First-principles data

Within HSE06, tetragonal yttrium disilicate (Y2Si2O7) (P43212, No. 96) is found to have a cell volume per atom of 12.1 A^3/atom. When Y2Si2O7 (C2/m) is measured, the volume is 12.92 Å³/atom (280 K, diffraction).

hexagonal zirconium diselenide (ZrSe2) (P-6m2, No. 187) was studied in rev-vdW-DF2, where its cell volume per atom equals 25.4 A^3/atom.

tetragonal Ba4Mg4PbGe3 (I4mm, No. 107) was studied in PBEsol, where its cell volume per atom equals 29.2 A^3/atom.

tetragonal ordered Na0.5Li0.5TiIrSn (P-4m2, No. 115) was studied in HSE06, where its cell volume per atom equals 15.9 A^3/atom.

Within PBEsol, orthorhombic TiRuTaVO8 (Imm2, No. 44) is found to have a cell volume per atom of 10.6 A^3/atom.

Within MACE-MPA-0 (machine-learned potential), monoclinic SrTeSe (Cc, No. 9) is found to have a cell volume per atom of 33.7 A^3/atom.

orthorhombic Mg2BiPO6 (Cmcm, No. 63) was studied in r2SCAN, where its cell volume per atom equals 12.2 A^3/atom. Measurements on Mg2BiPO6 (Pnma) find a volume of 12.25 Å³/atom (diffraction).

rhombohedral Co3GaIn3 (R-3m, No. 166) was studied in r2SCAN, where its cell volume per atom equals 15.9 A^3/atom.

trigonal Nb4RuRhAl6 (P-3m1, No. 164) was studied in MS1, where its cell volume per atom equals 15.4 A^3/atom.

Within AM05, rhombohedral Zr2V3Ir (R-3m, No. 166) is found to have a cell volume per atom of 16.1 A^3/atom.

MgCd3AsSe2I (P1) was studied in HSE06, where its cell volume per atom equals 30.7 A^3/atom.

Within PBEsol, tetragonal BaRuIrAs2 (I-4m2, No. 119) is found to have a cell volume per atom of 20.9 A^3/atom.

monoclinic MgAsTe2Br (C2/m, No. 12) was studied in AM05, where its cell volume per atom equals 30.4 A^3/atom.

Within PBEsol, SrPb2B3P3O15 (C2) is found to have a cell volume per atom of 11.8 A^3/atom.

Within HSE06, tetragonal KAg2VO4 (I-42m, No. 121) is found to have a cell volume per atom of 15.8 A^3/atom.

Within r2SCAN, BaAgSbSe3 (P21/m) is found to have a cell volume per atom of 28.4 A^3/atom.

Within r2SCAN, rhombohedral Sc2BiS (R-3m, No. 166) is found to have a cell volume per atom of 21.9 A^3/atom.

Y3IrO (Cmcm) was studied in r2SCAN, where its cell volume per atom equals 20.3 A^3/atom.

orthorhombic Ca3MgO4 (Cmmm, No. 65) was studied in r2SCAN, where its cell volume per atom equals 12.8 A^3/atom.

Within PBEsol, orthorhombic Sn2PbMg2Se2Te3 (Immm, No. 71) is found to have a cell volume per atom of 27.7 A^3/atom.

Within EAM (force field), tetragonal Ag7Cu (P4/mmm, No. 123) is found to have a cell volume per atom of 16.4 A^3/atom.

Within HSE06, tetragonal MgBeSnPbP4 (I-4, No. 82) is found to have a cell volume per atom of 22.7 A^3/atom.

tetragonal ThPt2 (I4/mmm, No. 139) was studied in PBEsol, where its cell volume per atom equals 20.5 A^3/atom.

BaSrSn2F12 (R-3m) was studied in PBEsol, where its cell volume per atom equals 14.3 A^3/atom.